{"formula": "ordered Sn0.25Si0.75", "sg": "Imm2", "case": "ε_[001] = +0.8%, uniaxial", "xc": "r²SCAN+rVV10", "calculated band gap [eV]": 0.31}
{"formula": "YSc2InN4", "sg": "I4/mmm", "case": "ε_[110] = +2%, uniaxial", "xc": "LDA", "calculated band gap [eV]": 0.55}
{"formula": "WMoSe4", "sg": "Cm", "case": "at 4 GPa", "observed": "Mo0.5W0.5Se2 (monolayer, P63/mmc): optical gap = 1.57 eV (monolayer, 300 K, photoluminescence)", "xc": "HSE06+D3", "calculated band gap [eV]": 1.19}
{"formula": "TiGaN2", "sg": "P4/mmm", "xc": "LDA (VWN)", "calculated band gap [eV]": 0.00}